How well do first-principles methods describe delafossite CuAlO2 (R-3m)?

### Density
| source | value | notes |
|---|---|---|
| r²SCAN+U | 5.12 g/cm³ | calculated |
| r²SCANh | 5.17 g/cm³ | calculated |
| B3LYP | 4.98 g/cm³ | calculated |
| DFT (LDA) | 5.268 g/cm³ | calculated |
| HSEsol | 5.23 g/cm³ | calculated |
| DFT-HSE06 | 5.11 g/cm³ | calculated |
| DFT-PBEsol | 5.124 g/cm³ | calculated |
| vdW-DF-cx | 5.09 g/cm³ | calculated |
| r²SCAN+rVV10 | 5.18 g/cm³ | calculated |
| DFT-r2SCAN | 5.14 g/cm³ | calculated |
| DFT-PBE | 4.957 g/cm³ | calculated |
| experiment | 5.104 g/cm³ | rhombohedral, X-ray |

### Volume
| source | value | notes |
|---|---|---|
| DFT-r2SCAN | 9.9 Å³/atom | calculated |
| DFT (LDA) | 9.627 Å³/atom | calculated |
| DFT-PBEsol | 9.926 Å³/atom | calculated |
| vdW-DF | 10.57 Å³/atom | calculated |
| HSEsol | 9.73 Å³/atom | calculated |
| PBE+U | 10.37 Å³/atom | calculated |
| BLYP | 10.64 Å³/atom | calculated |
| r²SCAN+U | 9.93 Å³/atom | calculated |
| DFT-HSE06 | 9.96 Å³/atom | calculated |
| DFT-PBE | 10.26 Å³/atom | calculated |
| PBE0 | 9.96 Å³/atom | calculated |
| PET-OMat-S (machine-learned potential) | 10.2 Å³/atom | calculated |
| r²SCANh | 9.84 Å³/atom | calculated |
| PBE+D3 | 9.99 Å³/atom | calculated |
| experiment | 10.04 Å³/atom | diffraction |

### Highest zone-center phonon (calculated without LO-TO splitting)
| source | value | notes |
|---|---|---|
| MACE-MPA-0 (machine-learned potential) | 722.5 cm⁻¹ | calculated |
| DFT-PBEsol | 753.4 cm⁻¹ | calculated |
| PBE+D3(BJ) | 750.1 cm⁻¹ | calculated |
| DFT (LDA) | 777.4 cm⁻¹ | calculated |
| rigid-ion Morse (force field) | 943.9 cm⁻¹ | calculated |
| optB88-vdW | 727.9 cm⁻¹ | calculated |
| SevenNet-0 (machine-learned potential) | 685.5 cm⁻¹ | calculated |
| DFT-PBE | 730.6 cm⁻¹ | calculated |
| PET-OMAD-S (machine-learned potential) | 746.3 cm⁻¹ | calculated |
| DFT-r2SCAN | 773.1 cm⁻¹ | calculated |
| PET-OMat-S (machine-learned potential) | 728.6 cm⁻¹ | calculated |
| DFT-HSE06 | 772.8 cm⁻¹ | calculated |
| BEEF-vdW | 730.1 cm⁻¹ | calculated |
| HISS | 800 cm⁻¹ | calculated |
| experiment | 767 cm⁻¹ | delafossite, powder, Raman spectroscopy |
| experiment | 767.2 cm⁻¹ | rhombohedral delafossite, Raman spectroscopy |
| experiment | 773 cm⁻¹ | delafossite 3R, powder, 300 K, Raman spectroscopy |